With r²SCAN, we obtain for Ca3Ir4Sb4 [I-43m] a volume of 23.4 Å³/atom.
With r2SCAN+rVV10, we obtain for monoclinic YCI [#12] a density of 5.14 g/cm³, an energy above competing phases of -23 meV/atom, a cohesive energy of 5.56 eV/atom and a states at Fermi level of 0.33 per eV per atom.
With r2SCAN+U, we obtain for NaLaVO4 [I4mm] a density of 5.18 g/cm³ and an energy above competing phases of 66 meV/atom.
Calculations on Ca2ZrTe4 [Cmmm] with r²SCAN yield a calculated band gap of 0.65 eV.
Calculations on trigonal CsGeBr₂Cl [#156] with r2SCAN+rVV10 yield a formation energy of -1.35 eV/atom.
With r2SCAN+rVV10, we obtain for orthorhombic W₄TaC₅ [#38] a magnetic moment of 0.00 μB/atom.
In the lab, K2S2O7 (C2/c) shows a density of 2.512 g/cm³ (monoclinic). Calculations on monoclinic K₂S₂O₇ [#15] with r2SCAN+rVV10 yield a density of 2.67 g/cm³ and a cohesive energy of 4.40 eV/atom.
Calculations on orthorhombic BeTaB [#62] with GGA-PBE yield a density of 10.88 g/cm³, an energy above competing phases of 173 meV/atom, a cohesive energy of 6.55 eV/atom and a states at Fermi level of 0.11 per eV per atom.
With r2SCAN+rVV10, we obtain for tetragonal V₂Ba₃O₅I₂ [#139] a density of 5.85 g/cm³, an energy above competing phases of 86 meV/atom and a cohesive energy of 5.45 eV/atom.
Calculations on 4H-MnSrO₃ [#194] with r2SCAN+U fit to orders yield a magnon bandwidth by the fit to orders of 44 meV, a Curie-Weiss temperature by the fit to orders of -301 K, a magnon speed by the fit to orders of 13.2 km/s and a mean-field Néel temperature by the fit to orders of 261 K.
Calculations on tetragonal Bi₂Mn [#140] with r2SCAN+rVV10 yield a volume of 24.7 Å³/atom.
With r2SCAN+U+rVV10, we obtain for monoclinic MnMgCl₄ [#13] a calculated band gap of 4.42 eV.
Calculations on monoclinic V₃Si₄O₁₀F₂ [#12] with r2SCAN+rVV10 yield a magnetic moment of 0.00 μB/atom.
In the lab, Fe2Sr3O5Br2 (I4/mmm) shows a Néel temperature of 540 K (roughly, from the magnetic susceptibility, on a polycrystal). Calculations on tetragonal Fe₂Sr₃O₅Br₂ [#139] with r2SCAN linear response, Monte Carlo yield a Néel temperature by linear response of 556 K.
Calculations on tetragonal AuLaNa₂O₃ [#123] with r²SCAN yield a magnetic moment of 0.00 μB/atom.
Measurements on AlKSiO4 (P63) find a volume of 14.32 Å³/atom (diffraction). With GGA-PBE, we obtain for low kalsilite (AlKSiO₄) a volume of 15.0 Å³/atom.
Calculations on orthorhombic Si₄H [#64] with GGA-PBE yield a magnetic moment of 0.00 μB/atom.
With r²SCAN, we obtain for tetragonal CoGdSi₃ [#107] a formation energy of -0.61 eV/atom.
Experimentally, CsFeS2 (Immm) has a volume of 28.79 Å³/atom (diffraction). With r²SCAN, we obtain for CsFeS2 [I-42d] a volume of 28.8 Å³/atom.
Calculations on monoclinic Hg₅Cs₂Br₂Cl₁₀ [#12] with r²SCAN yield a volume of 31.7 Å³/atom.
With r²SCAN, we obtain for monoclinic ThBa₂O₄ [#12] a density of 6.72 g/cm³, an energy above competing phases of 65 meV/atom and a cohesive energy of 6.37 eV/atom.
With r2SCANh, we obtain for orthorhombic Mg₂Lu₅Li₅O₁₂ [#51] a formation energy of -3.14 eV/atom.
With r2SCAN+U, we obtain for LiFeO(SO4) [Pnma] a calculated band gap of 2.36 eV.
As measured, MgF2 (P42/mnm) has a band gap of 12.0 eV. Calculations on monoclinic MgF₂ [#12] with HSE yield a calculated band gap of 8.97 eV.
With r²SCAN, we obtain for orthorhombic Ni₂Sc₃LiSb₃ [#44] a magnetic moment of 0.00 μB/atom.
With r2SCAN+U, we obtain for tetragonal FeBiO₄ [#109] a calculated least direct gap of 0.26 eV.
Experimentally, ZnMnSb (P4/nmm) has a density of 7.11 g/cm³ (ZrSiSe type, refined occupancies Mn 0.889, Zn 0.942, X-ray diffraction). With r²SCAN, we obtain for Cu2Sb-type ZnMnSb [#129] a density of 7.28 g/cm³, a cohesive energy of 2.42 eV/atom and a states at Fermi level of 0.418 per eV per atom.
Calculations on orthorhombic BiTlCs₂Sb₂ [#31] with r2SCAN+rVV10 yield a volume of 39.9 Å³/atom.
In the lab, HfO2 (phase not stated) shows a formation enthalpy of -271.5 kcal/mol, or -3.924 eV/atom (298 K). With HSE, we obtain for tetragonal HfO₂ a formation energy of -3.59 eV/atom.
Calculations on cubic AlTi₃H [#221] with r²SCAN yield a volume of 13.4 Å³/atom.
With r²SCAN, we obtain for hexagonal Fe₃GeAs₂ [#189] a largest atomic moment of 2.50 μB, a magnetisation of 0.30 T, a size of the spin polarisation at Fermi level of 21 % and a lead of parallel spins over the best other order of -104 meV per magnetic atom.
Calculations on cubic RhCoMnZr [#216] with r²SCAN yield a density of 8.41 g/cm³, a cohesive energy of 5.27 eV/atom and a states at Fermi level of 0.399 per eV per atom.